Computed values

compound & space group & case & lab value & method & result \\
\hline
Mg5 S3 Se2 & Cm, #8 & - & - & r2SCAN+rVV10 & calculated smallest valence-to-conduction band gap at the same k-point 3.477 eV \\
Al3 As1 In4 P6 & Cm, #8 & - & - & DFT (LDA) & calculated smallest valence-to-conduction band gap at the same k-point 1.304 eV \\
Ag1 Ga1 Se4 Si1 & I$\bar{4}$, #82 & - & - & HISS & calculated smallest valence-to-conduction band gap at the same k-point 3.338 eV \\
Al1 Ba1 Ga1 Se4 & Ama2, #40 & - & - & DD-RSH-CAM & calculated smallest valence-to-conduction band gap at the same k-point 4.104 eV \\
H2 O4 S1 & C2/c, #15 & - & - & r2SCAN+rVV10 & calculated smallest valence-to-conduction band gap at the same k-point 7.241 eV \\
perovskite KTaO$_3$ & - & - & smallest direct gap = 4.15 eV (295 K, spectroscopic ellipsometry) & optB88-vdW & calculated smallest valence-to-conduction band gap at the same k-point 2.783 eV \\
Mo1 O8 V2 & Cmm2, #35 & - & - & LAK & calculated smallest valence-to-conduction band gap at the same k-point 1.839 eV \\
In4GaPAs4 & Imm2 & -2.4% uniaxial strain along [010], other dimensions held & - & DFT-HSE06 & calculated smallest valence-to-conduction band gap at the same k-point 0.669 eV; ΔE vs. the undeformed cell 5.689 meV atom⁻¹; σ (uniaxial, tension positive) -2.891 GPa \\
Ba2Ag2S2Se & C2/m & +1.5% biaxial strain in the (001) plane & - & DFT-PBEsol & calculated smallest valence-to-conduction band gap at the same k-point 1.141 eV \\
Ca3Sn2PbTe6 & C2/m & - & - & GW (G0W0@r2SCAN) & calculated smallest valence-to-conduction band gap at the same k-point 0.739 eV \\
Ag1 In1 Se4 Zn2 & I$\bar{4}$2m, #121 & - & - & PBEsol+D3(BJ) & calculated smallest valence-to-conduction band gap at the same k-point 0.572 eV \\
H & Pa$\bar{3}$, #205 & at 2 GPa & H2 (P63/mmc) at ambient pressure: band gap = 14.5 eV (vacuum-ultraviolet absorption) & RS-DDH & calculated smallest valence-to-conduction band gap at the same k-point 14.56 eV \\